full-Heusler MnCo2Sb / PET-OMat-S (machine-learned potential) / volume per atom: 14 Å³ per atom
ordered Sn0.375Si0.625 (P3m1) / r2SCAN+rVV10 (remark: doubtful: it includes the strain energy of another functional's geometry) / E_f: 0.2 eV per atom
Li3LaBi2 (P-3m1), biaxially strained by +2% in the (0001) plane / r2SCAN+D3(BJ)-ATM / volume per atom: 25 Å³ per atom [observed: unstrained Li3LaBi2 (P-3m1): volume 24.06 Å³/atom (200 K, diffraction)]
ordered W0.5Mo0.5N (P-3m1), biaxially strained by +2% in the (11-20) plane / DFT (PBEsol) / strain along the (11-20) plane normal: -1.413 %
rocksalt silver(I) bromide / SCAN / volume per atom: 24 Å³ per atom [observed: volume 24.04 Å³/atom (diffraction)]
tungsten (W) (Im-3m) / DFT (PBE) / average DOS within approximately ±0.2 eV of the Fermi level: 0.451 states/eV per atom / mean carrier speed at the Fermi energy: 7.950 10⁵ m/s / G_Hill: 148.7 GPa / E_VRH: 383.8 GPa / second-order elastic constant C11: 512.0 GPa / second-order elastic constant C12: 201.3 GPa [observed: shear modulus 160.2 GPa (295 K, Voigt-Reuss-Hill average of ultrasonic elastic constants), Young's modulus 410 GPa (wire), C11 523.3 GPa (single crystal, 300 K, adiabatic), C12 198 GPa (cubic, single crystal, 293 K)]
CrSBr (Pmmn) / r2SCAN+rVV10 / maximum local spin moment: 3.055 μ_B [observed: ordered moment 3.09 μB (orthorhombic FeOCl-type, for Cr, 1.8 K, neutron powder diffraction)]
HfZrS4 (P-3m1), -4.5% uniaxial strain along [1-100] / PBE+D3(BJ) / computed energy band gap: 0.4 eV
GeC5Si2 (Cm), -2% uniaxial strain along [100] / r2SCAN meta-GGA / strain energy: 7.468 meV/atom / uniaxial stress (tension positive): -12.65 GPa
SrMg2N2 (P-3m1) / MACE-MPA-0+D3(BJ) (machine-learned potential) / volume per atom: 14 Å³ per atom
ordered Ga0.5Al0.5N (P3m1), biaxially strained by +1% in the (11-20) plane / HSE06@PBE / computed minimum direct band gap: 4.012 eV
PdPtNi6 (Pmm2), ferromagnetic (100) sheets with alternating magnetization / r2SCAN meta-GGA / magnetization M: 0.1 μB/atom
Bi3Te2Se (P-3m1) / PBE+D4 / volume per atom: 32 Å³ per atom
ZrWGe2 (Immm) / PET-OMat-S (machine-learned potential) / volume per atom: 18 Å³ per atom
NbTi3O8 (C2/m), +2.4% biaxial strain in the (100) plane / DFT (PBEsol) / volume per atom: 11 Å³ per atom
SbBP2 (P-4m2) / DFT (PBE) / average DOS within approximately ±0.2 eV of the Fermi level: 0.326 states/eV per atom / mean carrier speed at the Fermi energy: 7.690 10⁵ m/s
Ti3Ni4 (R-3), under +1.12% shear between [11-20] and [1-100] / DFT (PBEsol) / computed energy band gap: 0.0 eV
FeMoPPb (Pm) / PET-OMat-S (machine-learned potential) / lowest optical phonon frequency at Γ (imaginary shown as negative): 57.78 cm⁻¹
GeBi2Te4, 2D sheet / optB88-vdW (remark: doubtful) / electron affinity (EA): 4.5 eV
ordered Zr0.5Ti0.5O2 (Pc), biaxially strained by -2.4% in the (010) plane / CHGNet 0.3.0 (machine-learned potential) / strain energy: 9.343 meV/atom / average in-plane stress (tensile positive): -5.632 GPa
Na2FeSnO4 (Pmn21) / PBE+U / E_f: -1.8 eV per atom
CsCl-type CoSi (Pm-3m), +3.6% biaxial strain in the (111) plane, other dimensions held / DFT (PBE) / average nearest-neighbour interatomic distance: 2.411 Å / shortest Si nearest-neighbour distance: 2.411 Å / maximum first-shell bond length around silicon: 2.489 Å
Zn2AsF (R3m) / DFT (PBEsol) / average DOS within approximately ±0.2 eV of the Fermi level: 0.044 states/eV per atom
ordered Ba1.5Sr0.5H3NSe6 (P-6) / r2SCAN+D3(BJ) / volume per atom: 23 Å³ per atom